Task: estimate the HSE06 result for Ti2IrCuSn2 (I-42d).
Answer: calculated VBM–CBM gap 0.37 eV

Task: estimate the r2SCAN result for Mn$_2$RhGe$_2$ (P-6m2).
Answer: maximum local magnetic moment 3.84 μ_B, magnetization 0.00 T, magnitude of the spin polarization at the Fermi level 0.0 % and min(E$_{non}$-FM) − E$_{FM}$ -24.1 meV per magnetic atom

Q: What does r²SCAN+rVV10 give for KRhAsF (P4/mmm)?
A: The net magnetic moment μ is 0.00 μB per atom.

Task: estimate the r2SCAN result for Ba$_2$DyBiO$_6$ (Fm-3m).
Answer: formation energy -2.68 eV per atom

Task: estimate the optB86b-vdW result for tetragonal bismuth oxychloride (P4/nmm).
Answer: cell volume per atom 18.8 Å³ per atom
In experiments on it, the volume is 18.49 Å³/atom (293 K, diffraction).

Task: estimate the DFT code (PBE, five facets) result for the RuAl (B$_2$) system at a degree of Al richness of 0.8.
Answer: surface energy (mean) 1.48 J/m2, contribution of {100} facets to the total surface area 91.2 %, spread in work function 158 meV and surface stress (mean) -1.76 N/m

Q: What does r2SCAN give for KNaSiF6 (F-43m)?
A: The cell volume per atom is 13.8 Å³ per atom.
As measured, KNaSiF6 (Pnma) has a volume of 13.94 Å³/atom (diffraction).

Q: What does r²SCAN+rVV10 give for a (102)-oriented surface of Zr$_{11}$Te$_8$ (P2/m)?
A: The surface formation energy is 1.09 J/m2.

Task: estimate the r²SCAN+rVV10 result for Ag$_2$IBr (Fd-3m).
Answer: cell volume per atom 25.8 Å³ per atom

Q: What does r2SCAN give for lithium titanyl phosphate (LiTiO(PO$_4$)) (Pna2$_1$)?
A: The formation energy is -2.78 eV per atom.

Task: estimate the r2SCAN result for HfCo2Ge2 (I4/mmm).
Answer: net magnetic moment μ 0.00 μB per atom

Q: What does r2SCAN give for RbTl(IO$_3$)$_2$ (R3m)?
A: The STH binding energy is 0.63 eV and the hole polaron level depth (ε$_{pol}$ − E$_{VBM}$) is 2.00 eV.

Q: What does r2SCAN give for Mg4PdPt4 (I4/mmm)?
A: The formation energy is -0.76 eV per atom.

Task: estimate the r²SCAN+rVV10 result for the (10-12) surface of BaAuP (P63/mmc).
Answer: surface formation energy 0.76 J/m2

Task: estimate the VASP (PBEsol with hybrid band edges) result for GaSb, doped with 10^19.95 cm⁻³ Zn, grown at 625 °C with anion share 1 and 10^−3 bar of hydrogen, annealed at 500 °C.
Answer: common logarithm of the number of holes per cubic centimeter 19.95, acceptor ionisation energy 0.0107 eV, log10 of the solubility limit in cm⁻³ 20.45 and dopant supersaturation -0.282 eV

Q: What does r²SCAN+rVV10 give for YBiCl$_6$ (R3)?
A: The formation energy is -1.94 eV per atom.

Q: What does r2SCAN give for SrCuPS$_4$ (Ama2)?
A: The net magnetic moment μ is 0.00 μB per atom.

Task: estimate the r2SCAN result for GdPdTl (P-62m).
Answer: formation energy -0.69 eV per atom

Task: estimate the HSE06, with the vacuum from r²SCAN+rVV10 result for a (110)-oriented surface of sodium tetrathiostannate (Na$_4$SnS$_4$) (P-42$_1$c).
Answer: HSE06 ionisation potential (IP) 5.41 eV and HSE06 electron affinity of the most stable surface 2.20 eV

Task: estimate the r²SCAN+rVV10 result for Sc2CBr2 (R-3m).
Answer: formation energy -1.52 eV per atom

Q: What does r2SCAN give for Ba2RhTaO6 (P4/mmm)?
A: The net magnetic moment μ is 0.00 μB per atom.

Task: estimate the r²SCAN+rVV10 result for the (11-22) surface of ThAuSi (P-6m2).
Answer: surface formation energy 1.64 J/m2

Q: What does VASP (PBEsol with hybrid band edges) give for 4H-SiC, doped with 10^18.65 cm⁻³ Al, grown at 1700 °C with anion share 1 (remark: in holes, at the solubility limit)?
A: The log10 of the doping limit in cm⁻³ is 17.19.

Q: What does r²SCAN+rVV10 give for a (0001)-oriented surface of TlZrTe$_2$ (P3m1) (another cut)?
A: The surface formation energy is 0.29 J/m2.

Task: estimate the r2SCAN result for Mg2Zr5C4N2 (P-3m1).
Answer: density 5.43 g cm⁻³, cohesive energy per atom 6.60 eV per atom and DOS at E$_F$ 0.11 per eV per atom

Q: What does r2SCAN give for HfNF (Fdd2)?
A: The density is 9.55 g cm⁻³ and the cohesive energy per atom is 6.83 eV per atom.

Task: estimate the VASP (PBE) result for 1e15 cm⁻³ doped AlGaAs$_2$ of thickness 1.4 µm.
Answer: V_(BR) 44.1 V, log₁₀ of the tunnelling current density J$_t$ at the breakdown voltage -9.78 A/cm² and electron impact ionization threshold 2.54 eV

Q: What does VASP (PBEsol with hybrid band edges) give for WS$_2$:Nb (N_Nb = 10^20.7 cm⁻³, T$_{growth}$ = 1100 °C, anion share = 0.7) (remark: in holes, at the solubility limit)?
A: The log10 of the doping limit in cm⁻³ is 20.44.

Task: estimate the r2SCAN result for beta-sulfur trioxide (P2$_1$/c).
Answer: density 2.39 g cm⁻³, signed distance to the hull of all other phases (positive above) -186 meV atom⁻¹ and cohesive energy per atom 3.99 eV per atom
As measured, SO3 (P21/c) has a density of 2.42 g/cm³ (asbestos-like form). As measured, SO3 (phase not stated) has a cohesive energy of 1480.8 kJ/mol (298 K).

Q: What does r2SCAN give for ZnSnF$_4$ (P-1)?
A: The net magnetic moment μ is 0.00 μB per atom.

Task: estimate the r²SCAN+rVV10 result for a (110)-oriented surface of ThBi$_2$ (P4/nmm).
Answer: surface formation energy 0.92 J/m2

Q: What does r²SCAN+rVV10 give for PbHgCl$_6$ (C2)?
A: The density is 4.66 g cm⁻³, the signed distance to the hull of all other phases (positive above) is 55 meV atom⁻¹ and the cohesive energy per atom is 2.33 eV per atom.